Computed values

As measured, unstrained ZnS (sphalerite, F-43m) has a band gap of 3.6 eV (at Γ). GGA-PBE predicts that ZnS in #186 ([0001] axis strained by +1.5%, remaining dimensions unchanged) has a calculated smallest direct gap of 2.364 eV.
AM05 predicts that RuNiSi4 in #166 (6 GPa) has a volume of 13.4 Å^3/atom.
r2SCAN+rVV10 gives In2As4N3Sb3 in #156 a theoretical density of 6.241 g cm⁻³, a mean nearest-neighbor separation of 2.264 angstrom, a length of lattice vector a of 3.200 angstrom, a cell parameter along the c axis of 28.09 angstrom and an As-site bond distance averaged over the first neighbor shell of 2.742 angstrom.
SevenNet-l3i5 (machine-learned potential) predicts that GaAlSb2 in #160 ([0001] axis strained by -2.25%, remaining dimensions unchanged) has a softest optical mode frequency at q = 0 (negative if unstable) of 39.88 1/cm.
Stillinger-Weber (force field) predicts that Hg2SeTe in P3m1 (+1.2% uniaxial strain along [11-20]) has a strain energy E_s of 0.622 meV atom⁻¹ and a uniaxial stress σ (positive in tension) of 0.566 GPa.
GGA-PBEsol predicts that InAlPAs in #156 ((0001) biaxial strain, ε = -1%) has a strain energy E_s of 2.309 meV atom⁻¹ and an average in-plane stress (σ_xx + σ_yy)/2 (tensile > 0) of -1.542 GPa.
r²SCAN predicts that ScNiBi in #216 (in the YNiBi lattice) has a Hill shear modulus of 43.28 GPa, a VRH Young's modulus of 103.5 GPa, an elastic stiffness coefficient c11 of 117.9 GPa, an elastic stiffness coefficient c12 of 26.04 GPa and an elastic stiffness coefficient c44 of 41.59 GPa.
GGA-PBEsol predicts that AlInN2 in #8 (remark: doubtful) has a directional harmonic mean hole mass ⟨1/m_h*⟩⁻¹ of 0.798 m_0.
When MgF2 (P42/mnm) is measured, the volume is 10.73 Å³/atom (diffraction). GGA-PBEsol predicts that rutile MgF2 in #136 has a volume of 10.9 Å^3/atom.
SevenNet-0 (machine-learned potential) gives Fe5Pt3Ni2 in #123 ((100) biaxial strain, ε = -3%) a volume of 12.6 Å^3/atom.
LDA predicts that ZrMoS5 in #6 (remark: doubtful: the cell's symmetry or starting geometry may have kept it from a lower structure) has a density of electronic states g(E) within roughly 0.2 eV on either side of the Fermi level of 0.446 states/eV per atom.
PBE0 gives Ga2AlAs3 in #156 a calculated electronic band gap of 2.12 eV.
rVV10 predicts that beta′-AgZn in Pm-3m (remark: without LO-TO splitting) has a maximum zone-center phonon frequency (no LO-TO splitting) of 144 1/cm.
r²SCAN gives Ge3S2Se in #164 a Hill shear modulus of 48.40 GPa, a VRH Young's modulus of 116.8 GPa, an elastic stiffness coefficient c11 of 126.7 GPa, an elastic stiffness coefficient c12 of 28.18 GPa, an elastic stiffness coefficient c13 of 44.43 GPa and an elastic stiffness coefficient c33 of 110.9 GPa.
GGA-PBE gives HfNiSi in #62 a total magnetic moment per atom of 0.00 μB per atom.
SevenNet-l3i5 (machine-learned potential) predicts that AuInSeTe in #156 has an elastic stiffness coefficient c44 of 2.92 GPa, an isotropic Poisson ratio (VRH) of 0.430, a speed of sound (longitudinal, polycrystalline) of 2.790 km/s, a speed of sound (shear waves, polycrystal) of 0.979 km/s and a Debye temperature Θ_D from the average sound velocity of 104.6 K.
Measurements on TaS2 (P63/mmc) find a volume of 19.18 Å³/atom (diffraction). LDA predicts that 2H-TaS2 in #194 has a volume of 17.7 Å^3/atom.
GGA-PBEsol predicts that TaZr3Si3Ge in Pmm2 has a theoretical density of 7.353 g cm⁻³, a mean nearest-neighbor separation of 2.670 angstrom, a length of lattice vector a of 3.817 angstrom, a lattice parameter b of 4.769 angstrom, a cell parameter along the c axis of 7.588 angstrom and a mean bond length between the Zr site and its 12 nearest neighbours of 2.936 angstrom.
r2SCAN+rVV10 predicts that Co9Cu in #38 (remark: doubtful: it includes the strain energy of another functional's geometry) has a formation energy of 0.04 eV atom⁻¹.
GGA-PBE gives Au2In in #38 ((001) biaxial strain, ε = +3%) a maximum first-shell bond length around gold of 3.447 angstrom and a strain component in the direction normal to (001) of -5.928 %.
PET-MAD-S 1.6 (machine-learned potential) predicts that PbZrO3 in #99 ((001) biaxial strain, ε = -2%) has a strain energy E_s of 8.287 meV atom⁻¹ and an average in-plane stress (σ_xx + σ_yy)/2 (tensile > 0) of -4.417 GPa.
PBE+rVV10L gives MgInAlO4 in R3m (+2% uniaxial strain along [1-100], other dimensions held) a calculated smallest direct gap of 2.497 eV.
LDA gives zincblende GeC in #216 a volume of 11.4 Å^3/atom.
rVV10 gives In2ClI in #38 a softest optical mode frequency at q = 0 (negative if unstable) of -25.47 1/cm.
Experimentally, ZrSi (Pnma) has a = 6.968, b = 3.778, c = 5.291 Å (diffraction, on the paper's own axes). Experimentally, unstrained ZrSi (B27 orthorhombic, Pnma) has a density of 5.56 g/cm³. GGA-PBE gives alpha-ZrSi in Pnma (+0.75% biaxial strain in the (010) plane) a length of lattice vector a of 7.070 angstrom, a lattice parameter b of 3.782 angstrom, a cell parameter along the c axis of 5.362 angstrom, a theoretical density of 5.526 g cm⁻³, a mean nearest-neighbor separation of 2.612 angstrom and a distance from silicon to the closest atom in its first coordination shell of 2.477 angstrom.
In the lab, unstrained Fe2O3 (α (hematite), R-3c) shows a saturation moment per atom of 0.002 μB (in a saturating field, along perpendicular to [111], weak ferromagnetic moment of canted antiferromagnet). GGA-PBE predicts that alpha-Fe2O3 in #167 ((0001) biaxial strain, ε = +3%) has a total magnetic moment per atom of 0.00 μB per atom.
GGA-PBE predicts that AuZn2Sn2 in #37 has a length of lattice vector a of 6.085 angstrom, a lattice parameter b of 11.90 angstrom, a cell parameter along the c axis of 6.097 angstrom, a theoretical density of 8.506 g cm⁻³, a mean nearest-neighbor separation of 2.742 angstrom and a distance from gold to the closest atom in its first coordination shell of 2.706 angstrom.
rev-vdW-DF2 predicts that NbMoSe4 in #187 ((0001) biaxial strain, ε = -0.75%) has a density of electronic states g(E) within roughly 0.2 eV on either side of the Fermi level of 0.467 states/eV per atom, a strain energy E_s of 1.727 meV atom⁻¹ and an average in-plane stress (σ_xx + σ_yy)/2 (tensile > 0) of -1.525 GPa.
GGA-PBEsol gives Li2HgSiTe4 in #121 an incompressibility of 30 GPa.
LDA gives Ge2Ga2Te5 in #164 ((0001) biaxial strain, ε = +1.2%) an average in-plane stress (σ_xx + σ_yy)/2 (tensile > 0) of 0.982 GPa.
GGA-PBEsol predicts that scheelite SrWO4 in #88 (2 GPa) has a volume of 14.1 Å^3/atom.
GFN1-xTB (tight binding) predicts that TiW2NbS8 in #156 has a density of electronic states g(E) within roughly 0.4 eV on either side of the Fermi level of 0.478 states/eV per atom.